formula & symmetry & case & experimental value & method & remark & result \\
\hline
Cs$_2$Sc$_3$F$_{11}$ (cesium scandium fluoride) & Pmmm & - & - & r²SCAN & - & volume 19 Å³/atom \\
VBeSi (vanadium beryllium silicide) & P6$_3$/mmc & - & - & r²SCAN & - & density 4.31 g/cm³; energy above competing phases 223 meV/atom; cohesive energy 4.62 eV/atom; states at Fermi level 0.53 per eV per atom \\
La4Co3O10 & I4/mmm & - & - & r2SCAN+U & - & magnetisation 0.28 T; size of the spin polarisation at Fermi level 100 %; lead of parallel spins over the best other order 5 meV per magnetic atom \\
MgPdBr$_6$ (magnesium palladium bromide) & Fdd2 & - & - & r2SCAN+rVV10 & - & formation energy -0.8 eV/atom \\
BaCu$_2$SiSe$_4$ & I222 & - & BaCu2SiSe4 (trigonal): density = 5.281 g/cm³ (single crystal, calculated from X-ray cell) & r2SCAN+rVV10 & - & density 5.09 g/cm³; energy above competing phases 52 meV/atom; cohesive energy 4.14 eV/atom \\
ZrSiC2 & P3m1 & - & - & r²SCAN & - & bulk modulus 201 GPa \\
BaTi$_2$P$_2$ (barium titanium phosphide) & I4/mmm & - & - & r²SCAN & - & net magnetic moment 0.0 μB/atom \\
V$_2$SiO$_4$ & Fd$\bar{3}$m & gap: HSE06, wavelength: 589, thickness: 500 & - & r2SCAN+U with independent particles and HSE06's gap, where absorption reaches 1 per μm & - & photon energy at which absorption reaches 1 per μm 3.11 eV \\
V$_2$OCl$_6$ & C2/m & - & - & r2SCAN+U+rVV10 & the magnetic order is undecided & net magnetic moment 0.2 μB/atom \\
Sr$_3$RuN$_3$ (strontium ruthenium nitride) & P6$_3$/m & - & - & r²SCAN & - & net magnetic moment 0.0 μB/atom \\
U$_4$Ru$_7$Sb$_6$ (uranium ruthenium antimonide) & Im$\bar{3}$m & - & - & GGA-PBE & - & largest atomic moment 1.86 μB; magnetisation 0.00 T; size of the spin polarisation at Fermi level 0.0 %; lead of parallel spins over the best other order -5 meV per magnetic atom \\
K2AgAuBr6 & P21/c & - & - & r2SCAN+rVV10 & - & formation energy -1.0 eV/atom \\
ThMnSbN & P4/nmm & - & - & r²SCAN & - & volume 21 Å³/atom \\
KAgAuP3 & Cc & - & - & r2SCAN+rVV10 & - & net magnetic moment 0.0 μB/atom \\
CrVO4-type gallium orthophosphate & Cmcm & - & GaPO4 (P3121): volume = 12.60 Å³/atom (173 K, diffraction) & r²SCAN & - & volume 10 Å³/atom \\
barium monoferrite & C2 & - & - & r2SCAN+U & - & calculated least direct gap 3.60 eV \\
hexagonal barium cobaltite & - & - & - & r²SCAN & - & formation energy -2.1 eV/atom \\
Zr$_2$Co$_3$Si (zirconium cobalt silicide) & R$\bar{3}$m & - & - & r²SCAN & - & formation energy -0.5 eV/atom \\
intermetallic ThCuGa & I4$_1$md & - & - & GGA-PBEsol & - & volume 21 Å³/atom \\
NbSe2Cl2 & C2/m & - & - & r2SCAN+rVV10 & - & net magnetic moment 0.0 μB/atom \\
Mg$_4$S$_3$Br$_2$ & P$\bar{3}$m1 & - & - & r2SCAN+rVV10 & - & volume 20 Å³/atom \\
ZrTa$_2$B$_6$ (zirconium tantalum boride) & P6$_3$/mmc & compare: mixture & - & GGA-PBEsol & - & volume in PBEsol 9.33 Å³ per atom; formation energy in PBEsol -0.849 eV per atom \\
orthorhombic perovskite CaCrO$_3$ & - & - & - & GGA-PBE & - & volume 11 Å³/atom \\
ScFeSi & Pnma & - & - & GGA-PBEsol & - & volume 14 Å³/atom \\